Simulation summary

Ag8Al7RhTe16 [I-4] by HSEsol -> enthalpy of formation -0.4 eV atom⁻¹
CaMnO3 [Pnma] by r2SCAN+U -> enthalpy of formation -2.5 eV atom⁻¹; vs observed: formation enthalpy -1238 kJ/mol (powder)
InCd$_7$Na$_{12}$ [R-3] by r2SCAN+rVV10 -> enthalpy of formation -0.1 eV atom⁻¹
Ca$_3$Cs$_4$F$_{10}$ [I4/mmm] by DFT (r2SCAN) -> enthalpy of formation -3.6 eV atom⁻¹
Sc3SbTe2 [R-3m] by DFT (r2SCAN) -> enthalpy of formation -1.3 eV atom⁻¹
Sr3Mn2O7 [I4/mmm] by DFT (r2SCAN) -> enthalpy of formation -2.7 eV atom⁻¹
Sc$_7$Sb$_2$Te$_2$ [Imm2] by DFT (r2SCAN) -> enthalpy of formation -0.9 eV atom⁻¹
NH$_4$PbI$_3$ [Pnma] by r2SCAN+rVV10 -> enthalpy of formation -0.6 eV atom⁻¹
PaB$_4$ [P4/mbm], no spin by r2SCAN+rVV10 -> enthalpy of formation -0.6 eV atom⁻¹
AuPd$_2$Hf$_2$ [Cmcm] by DFT (LDA) -> enthalpy of formation -0.7 eV atom⁻¹
RuSr$_{16}$Si$_7$O$_{32}$ [P1] by r2SCAN0 -> enthalpy of formation -3.2 eV atom⁻¹
Sr3Mg8Cr(PO4)8 [P-1] by PBE0 -> enthalpy of formation -2.8 eV atom⁻¹